Simulation summary

r2SCAN predicts that orthorhombic Hf-Rh compound HfRh (Cmcm, #63) has a total magnetic moment per atom of 0.00 μ_B/atom. HSE06 predicts that orthorhombic strontium calcium cadmium fluoride SrCaCdF6 (Imm2, #44) has a computed band gap of 7.10 eV. r2SCAN predicts that a neutral O vacancy in TlY2Pa3O12 (P-3m1) (O-rich) has a formation energy E_f of 1.71 eV. r2SCAN gives hexagonal WSi2 (P6222) a density ρ of 9.96 g/cm3, an E_hull (compound itself excluded from the hull) of 72 meV per atom and an E_coh of 6.01 eV per atom. Measurements on it find a density of 10.12 g/cm³ (CrSi2 type (C40), X-ray density). r2SCAN gives Ca2MgAgCd2As4 (C2/m) a compression modulus of 56 GPa. r2SCAN+rVV10 predicts that rhombohedral zirconium tin oxide ZrSnO3 (R-3, #148) has a volume per atom of 17.2 A^3/atom. r2SCAN+rVV10 gives K2Ca7 (P-3m1) a maximum local magnetic moment of 0.08 μB, a magnetisation μ0M of 0.00 T, an absolute spin polarisation at the Fermi level of 0.00 % and an energy advantage of parallel spin alignment over the best alternative arrangement of -14 meV per magnetic atom. r2SCAN gives cubic Sc-Ru compound ScRu2 (Fd-3m, #227) an average energy of a set of vacancies of 2.15 eV. HSE06 gives hexagonal zirconium gallium nitride Zr2GaN (P63/mmc, #194) a computed band gap of 0.00 eV. an estimate of Ce³⁺'s light (PBEsol ΔSCF and a learned potential's force constants, scaled to measurement) predicts that orthorhombic NaLuSiO4 (Pnma, #62) has an estimated Ce³⁺ 5d–4f photoluminescence (PL) energy of 3.22 eV. HSE06 gives trigonal Sb4B3N3 (P321, #150) a computed band gap of 0.08 eV. HSE06 gives orthorhombic calcium titanium oxide Ca2TiO4 (Pbca, #61) a computed minimum direct band gap of 3.99 eV. r2SCAN gives trigonal zirconium copper phosphide ZrCu2P2 (P-3m1, #164) a formation enthalpy of -0.78 eV per atom. r2SCAN+rVV10 predicts that orthorhombic Sr3As8Te3 (Pmn21, #31) has a formation enthalpy of -0.84 eV per atom. r2SCAN+U gives triclinic GaMo7Si15PO48 (P1, #1) a volume per atom of 11.8 A^3/atom. r2SCAN gives monoclinic V-Ni-Cu-Zn compound V3Ni9Cu2Zn2 (P21/m, #11) (remark: the magnetic order is undecided) a total magnetic moment per atom of 0.00 μ_B/atom. r2SCAN+rVV10 predicts that trigonal strontium magnesium telluride SrMgTe2 (P-3m1, #164) has a compression modulus of 43 GPa. r2SCAN gives the (111) surface of MoZn4In8Sn3P16 (P-4m2) (remark: perhaps lowered by a distortion) an E_surf of 0.87 J m⁻². r2SCAN+rVV10 gives the (10-11) surface of Ti5Fe2Ru8Sn2Si3 (R-3m) an E_surf of 2.97 J m⁻². r2SCAN+rVV10 gives Ni8PdCu (P4/m) a formation enthalpy of 0.04 eV per atom. r2SCAN predicts that monoclinic lanthanum aluminum iridium oxide La2AlIrO6 (P21/c, #14) has a computed minimum direct band gap of 2.43 eV. r2SCAN+rVV10 gives orthorhombic strontium hafnate (Pnma, #62) a modulus of rigidity (G) of 97 GPa and an elastic modulus of 245 GPa. Measurements on SrHfO3 (Pnma) find a shear modulus of 87.9 GPa (orthorhombic perovskite, ceramic, 298 K, 91% dense, ultrasonic pulse-echo) and a Young's modulus of 220 GPa (orthorhombic perovskite, ceramic, 298 K, 91% dense, ultrasonic pulse-echo). RPBE predicts that the (110) surface plane of cubic Li-Pd-Al compound Li2PdAl (F-43m, #216) has a ΔE_ads(CO) at the RPBE level of -0.76 eV. revTPSS predicts that tetragonal NbGeAs (P4/nmm, #129) has a formation enthalpy of -0.58 eV per atom.